Simulation summary

DFT-LDA predicts that an In substitutional on Ag in AgAlS₂ [#156] (site fraction 1/9) has a calculated widest gap near the Fermi level of 1.215 eV and a calculated gap between filled and empty levels of 1.215 eV. In experiments on undoped AgAlS2 (chalcopyrite, I-42d), the band gap is 3.13 eV.
mTASK predicts that a Si substitutional on Ge in chalcopyrite MgGeP₂ (site fraction 1/10) has a calculated widest gap near the Fermi level of 2.519 eV and a calculated gap between filled and empty levels of 2.519 eV. In experiments on undoped MgGeP2 (sphalerite, F-43m), the band gap is 2.0 eV.
HSE predicts that NaAgIn2Te4 [I-42m] has a calculated widest gap near the Fermi level of 1.053 eV and a calculated gap between filled and empty levels of 1.053 eV.
EV93 gives CuInTe2 [I-42d] a calculated widest gap near the Fermi level of 0.465 eV and a calculated gap between filled and empty levels of 0.465 eV. Experimentally, CuInTe2 (I-42d) has a band gap of 1.06 eV.
HSE predicts that a Te substitutional on Br in NaIBr₂ [#194] (site fraction 1/16) has a calculated widest gap near the Fermi level of 1.284 eV, a calculated gap between filled and empty levels of 0.000 eV, a net spin moment of the cell of 1 μB and a largest spin moment on one atom of 0.452 μB.
r²SCAN predicts that a neutral Se monovacancy (site 4 of 4) in Hf₃PtSe₈ [#164] (periodic cell with 36 atoms) has a calculated widest gap near the Fermi level of 0.479 eV and a calculated gap between filled and empty levels of 0.000 eV.
DD-RSH-CAM predicts that Sr₂V₂O₇ [#2] has a calculated widest gap near the Fermi level of 6.664 eV and a calculated gap between filled and empty levels of 6.664 eV.
HSE gives a Co substitutional on Sn in cubic BaSnO₃ [#221] (site fraction 1/8) (remark: doubtful) a calculated widest gap near the Fermi level of 1.700 eV. In experiments on undoped BaSnO3 (cubic perovskite, Pm-3m), the band gap is 2.95 eV (single crystal, optical transmission).
TM predicts that Ba₂AlNbO₆ [#225] has a calculated widest gap near the Fermi level of 3.059 eV and a calculated gap between filled and empty levels of 3.059 eV.
HISS gives Pb3SnSeTe3 [Pmm2] a calculated widest gap near the Fermi level of 0.734 eV and a calculated gap between filled and empty levels of 0.734 eV.
r2SCAN+rVV10 gives MgSn₃Zn₂O₆ [#25] a calculated widest gap near the Fermi level of 0.816 eV and a calculated gap between filled and empty levels of 0.816 eV.
HSE predicts that a Sb substitutional on Se (next to 1 Hg and 3 Mg) in MgHgSe₂ [#31] (site fraction 1/16) has a calculated widest gap near the Fermi level of 0.862 eV and a calculated gap between filled and empty levels of 0.000 eV.